Formula  Symmetry  System  measured  Method  Remark  Result
Cu2InAlSe3S  P1  -  -  HISS  -  theoretical minimum direct band gap 2.227 eV
TlSe-type In$_{0.5}$Ga$_{0.5}$Te  -  (110)-plane biaxial strain: +2%, cell clamped out of plane  -  r²SCAN  -  E$_{strained}$ − E$_{unstrained}$ 4.847 meV/atom; avg. in-plane stress (+ = tension) 1.195 GPa
NaCaP  F-43m  -  -  GGA-PBEsol  -  bulk modulus 40 GPa
wurtzite ZnTe  P63mc  +5.4% shear strain between [1-100] and [11-20]  -  Stillinger-Weber (force field)  -  E$_{strained}$ − E$_{unstrained}$ 5.407 meV/atom; shearing stress (τ) 1.176 GPa
tetragonal GeS4Tl2Zn  I-42m  -  -  LDA  -  m$_{e}$* 0.30 m_0
K$_{2}$ThSb$_{2}$  P-3m1  -  -  HSE  -  ΔE$_{f}$ -0.7 eV atom⁻¹
CaTeO$_{4}$ (calcium tellurate)  P2/c  -  -  HSE  -  ΔE$_{f}$ -1.8 eV atom⁻¹
WAlO$_{4}$  Cmmm  -  WAlO4 (C2/m): volume = 9.78 Å³/atom (diffraction)  PET-OMat-S (machine-learned potential)  doubtful: it relaxed to a cell whose proportions differ from the given one's by over 8%  cell volume per atom 11 Å³ per atom